[HSE06] SrGeF (space group R3̄m): volume = 21.0 Å³ per atom
[r2SCAN] Co₇Cr (space group P6̄m2) (remark: doubtful): volume = 10.9 Å³ per atom
[r2SCAN] SnCu₂BaGe (space group I4mm), +2.4% biaxial strain in the (001) plane: volume = 22.5 Å³ per atom
[PBEsol] Ga₄Cu₂VZr (space group P4mm), +3% uniaxial strain along [100]: volume = 15.1 Å³ per atom
[HSE06] Cs₂Se₅ (space group C2/m): volume = 35.6 Å³ per atom
[PBEsol] InPd₂Pt₃ (space group Fddd): volume = 15.5 Å³ per atom
[LDA] Pb3CdSe4 (space group I4/mmm): volume = 26.2 Å³ per atom
[PET-OMat-S (machine-learned potential)] TaNb10 (space group C2/m), at 15 GPa: volume = 17.0 Å³ per atom
[PBEsol] PtGe4S2Te3 (space group Cm): volume = 21.8 Å³ per atom
[TM] Al5Sn3 (space group P4/mmm): volume = 19.8 Å³ per atom
[rVV10] C₃₆H₂₂Br₃N₁₀ (space group P1̄), at 0.5 GPa: volume = 11.3 Å³ per atom [expt.: C36H22Br3N10 (P-1) at ambient pressure: volume 12.88 Å³/atom (293 K, diffraction)]
[PBEsol] V₃Ta₃N₁₀ (space group Amm2), +1% biaxial strain in the (001) plane: volume = 11.7 Å³ per atom
[LDA] boron monoselenide (space group P6₃/mmc): volume = 12.6 Å³ per atom
[PBEsol] Pb₂ZnBa (space group I4/mmm), +1.5% uniaxial strain along [110]: volume = 28.8 Å³ per atom
[r2SCAN] moly disilicide (space group Pnma): volume = 14.1 Å³ per atom [expt.: MoSi2 (I4/mmm): volume 13.42 Å³/atom (diffraction)]
[PBEsol] FeNb₄Zr₂As₂ (space group Amm2): volume = 17.0 Å³ per atom